compound, space group, system, theory, remark, result, observed
cubic HfO2, "Fm-3m, No. 225", -, DFT (PBE), -, stiffness matrix element C44 72.00 GPa; ν (Hill average) 0.294; isotropic aggregate VP 6.192 km s⁻¹; transverse wave speed cT in a polycrystalline solid 3.343 km s⁻¹; Debye temperature (elastic) 503.9 K, "HfO2 (P21/c): Debye temperature = 484 K (polycrystal, from elastic constants, from sonic-resonance elastic moduli); HfO2 (phase not stated): Poisson's ratio = 0.25 (bulk value)"
Hg2SeTe, "P3m1, No. 156", -, Stillinger-Weber (force field), -, stiffness matrix element C44 14.61 GPa; ν (Hill average) 0.345; isotropic aggregate VP 2.878 km s⁻¹; transverse wave speed cT in a polycrystalline solid 1.401 km s⁻¹; Debye temperature (elastic) 149.5 K, -
Ca3MgO4, "P4/mmm, No. 123", -, rigid-ion Morse (force field), -, stiffness matrix element C44 52.07 GPa; ν (Hill average) 0.265; isotropic aggregate VP 8.051 km s⁻¹; transverse wave speed cT in a polycrystalline solid 4.553 km s⁻¹; Debye temperature (elastic) 644.6 K, -
Hg6STe5, P-4m2, -, Stillinger-Weber (force field), -, stiffness matrix element C44 18.73 GPa; ν (Hill average) 0.349; isotropic aggregate VP 2.862 km s⁻¹; transverse wave speed cT in a polycrystalline solid 1.379 km s⁻¹; Debye temperature (elastic) 145.2 K, -
SnGe3Si8, "P3m1, No. 156", -, MACE-MPA-0 (machine-learned potential), -, stiffness matrix element C44 35.38 GPa; ν (Hill average) 0.269; empirically estimated Vickers hardness 6.196 GPa; isotropic aggregate VP 6.109 km s⁻¹; transverse wave speed cT in a polycrystalline solid 3.432 km s⁻¹; Debye temperature (elastic) 404.0 K, -
Ge2S3Se, "P3m1, No. 156", -, r2SCAN+D3(BJ), doubtful: the cell is unstable against strain in DFT, stiffness matrix element C44 10.24 GPa; ν (Hill average) 0.236, -
RuCoAl2, "P4/mmm, No. 123", -, SevenNet-0 (machine-learned potential), -, stiffness matrix element C44 72.99 GPa; ν (Hill average) 0.369; isotropic aggregate VP 6.194 km s⁻¹; transverse wave speed cT in a polycrystalline solid 2.823 km s⁻¹; Debye temperature (elastic) 406.2 K, -
Ti4GeSi, "P-6m2, No. 187", -, DFT (PBE), -, stiffness matrix element C44 72.68 GPa, -
PdCoB2, "I-4m2, No. 119", -, PET-OMat-S (machine-learned potential), -, stiffness matrix element C44 94.58 GPa; ν (Hill average) 0.357; isotropic aggregate VP 6.280 km s⁻¹; transverse wave speed cT in a polycrystalline solid 2.958 km s⁻¹; Debye temperature (elastic) 472.7 K, -
Ga5BN6, R3, -, GFN1-xTB (tight binding), -, stiffness matrix element C44 52.96 GPa; ν (Hill average) 0.275; empirically estimated Vickers hardness 9.598 GPa; isotropic aggregate VP 6.171 km s⁻¹; transverse wave speed cT in a polycrystalline solid 3.440 km s⁻¹; Debye temperature (elastic) 506.3 K, -
α-Ti, -, -, EAM (force field), -, stiffness matrix element C44 52.42 GPa; ν (Hill average) 0.309; isotropic aggregate VP 6.267 km s⁻¹; transverse wave speed cT in a polycrystalline solid 3.297 km s⁻¹; Debye temperature (elastic) 421.4 K, "C44 = 46.7 GPa (single crystal, 300 K), Poisson's ratio = 0.35 (298 K), longitudinal speed of sound = 6.07 km/s (polycrystal, 295 K), transverse speed of sound = 3.039 km/s (hcp, polycrystal, textured rolled and annealed plate), Debye temperature = 420 K (compiled low-temperature limit)"
VW2CN2, "P3m1, No. 156", -, PET-MAD-S 1.6 (machine-learned potential), -, stiffness matrix element C44 162.3 GPa; ν (Hill average) 0.251; isotropic aggregate VP 6.499 km s⁻¹; transverse wave speed cT in a polycrystalline solid 3.748 km s⁻¹; Debye temperature (elastic) 578.7 K, -
NbTiAl10, "R-3, No. 148", -, PET-OMAD-S (machine-learned potential), -, stiffness matrix element C44 84.57 GPa; ν (Hill average) 0.213; isotropic aggregate VP 7.150 km s⁻¹; transverse wave speed cT in a polycrystalline solid 4.317 km s⁻¹; Debye temperature (elastic) 565.5 K, -
PtZnAl2, P-3m1, -, PET-OMAD-S (machine-learned potential), -, stiffness matrix element C44 31.16 GPa; ν (Hill average) 0.393, -
WMoO6, P4/mmm, -, PET-OMAD-S (machine-learned potential), -, stiffness matrix element C44 64.36 GPa, -
Pt2AgIn, "P4/mmm, No. 123", -, MACE-MPA-0 (machine-learned potential), -, stiffness matrix element C44 59.78 GPa; ν (Hill average) 0.348; isotropic aggregate VP 3.784 km s⁻¹; transverse wave speed cT in a polycrystalline solid 1.826 km s⁻¹; Debye temperature (elastic) 237.1 K, -
Hg4S2SeTe, P3m1, -, DFT (PBE), doubtful, stiffness matrix element C44 10.35 GPa; ν (Hill average) 0.378; isotropic aggregate VP 2.791 km s⁻¹; transverse wave speed cT in a polycrystalline solid 1.238 km s⁻¹; Debye temperature (elastic) 133.0 K, -
Ru3Ga, "I4/mmm, No. 139", -, PET-OMat-S (machine-learned potential), -, stiffness matrix element C44 102.7 GPa; ν (Hill average) 0.370, -
L10 NiCu, -, -, EAM (force field), -, stiffness matrix element C44 107.2 GPa; ν (Hill average) 0.281; isotropic aggregate VP 5.229 km s⁻¹; transverse wave speed cT in a polycrystalline solid 2.886 km s⁻¹; Debye temperature (elastic) 426.2 K, -
TiTaRuCo, "P4mm, No. 99", -, PET-OMat-S (machine-learned potential), -, stiffness matrix element C44 78.41 GPa; ν (Hill average) 0.335; isotropic aggregate VP 5.221 km s⁻¹; transverse wave speed cT in a polycrystalline solid 2.600 km s⁻¹; Debye temperature (elastic) 354.9 K, -
BaK2S2, P-3m1, -, PET-OMAD-S+D3(BJ) (machine-learned potential), -, stiffness matrix element C44 17.07 GPa; ν (Hill average) 0.317; isotropic aggregate VP 3.980 km s⁻¹; transverse wave speed cT in a polycrystalline solid 2.060 km s⁻¹; Debye temperature (elastic) 220.5 K, -
Cs2TaNbO6, "P4/mmm, No. 123", -, SevenNet-l3i5 (machine-learned potential), -, stiffness matrix element C44 97.85 GPa; ν (Hill average) 0.242; isotropic aggregate VP 6.564 km s⁻¹; transverse wave speed cT in a polycrystalline solid 3.827 km s⁻¹; Debye temperature (elastic) 519.8 K, -
Ti4MoN5, "R-3m, No. 166", -, PET-OMat-S (machine-learned potential), -, stiffness matrix element C44 169.7 GPa, -
cubic TlI, -, -, DFT (PBE), -, stiffness matrix element C44 4.58 GPa; ν (Hill average) 0.326; isotropic aggregate VP 1.913 km s⁻¹; transverse wave speed cT in a polycrystalline solid 0.972 km s⁻¹; Debye temperature (elastic) 95.49 K, "TlI (Cmcm): Debye temperature = 103 K (polycrystal, calorimetric, specific heat at 1.7-20 K)"
HgZnSe2, "P3m1, No. 156", ordered P3m1 structure with 38% unlike-atom pairs, Stillinger-Weber (force field), -, stiffness matrix element C44 17.84 GPa; highest phonon frequency at q = 0 for the cell used in the calculation 320.9 cm⁻¹; total energy minus that of the P3m1 configuration in which 25% of pairs are unlike 0.002 meV per atom, -
Al5C3P, "P63mc, No. 186", -, PET-MAD-S 1.6 (machine-learned potential), -, stiffness matrix element C44 66.59 GPa, -
LiAsO2, "R-3m, No. 166", -, MACE-MPA-0 (machine-learned potential), -, stiffness matrix element C44 22.38 GPa; ν (Hill average) 0.371; isotropic aggregate VP 4.752 km s⁻¹; transverse wave speed cT in a polycrystalline solid 2.152 km s⁻¹; Debye temperature (elastic) 323.9 K, -
NaCl-type ScBi, -, -, r2SCAN meta-GGA, -, stiffness matrix element C44 25.93 GPa; ν (Hill average) 0.260; isotropic aggregate VP 3.804 km s⁻¹; transverse wave speed cT in a polycrystalline solid 2.168 km s⁻¹; Debye temperature (elastic) 238.6 K, -
CaO, -, -, PBE+D3, -, stiffness matrix element C44 75.22 GPa, C44 = 83 GPa
Si, Pm-3m, at 10 GPa, DFT (PBEsol), -, stiffness matrix element C44 0.79 GPa, -
CdHg2SeTe2, "P3m1, No. 156", -, r2SCAN meta-GGA, -, stiffness matrix element C44 11.85 GPa; ν (Hill average) 0.357; isotropic aggregate VP 2.944 km s⁻¹; transverse wave speed cT in a polycrystalline solid 1.386 km s⁻¹; Debye temperature (elastic) 144.4 K, -
La3RuAl2O9, "P4/mmm, No. 123", -, SevenNet-l3i5 (machine-learned potential), -, stiffness matrix element C44 49.89 GPa; ν (Hill average) 0.342; isotropic aggregate VP 6.373 km s⁻¹; transverse wave speed cT in a polycrystalline solid 3.125 km s⁻¹; Debye temperature (elastic) 460.7 K, -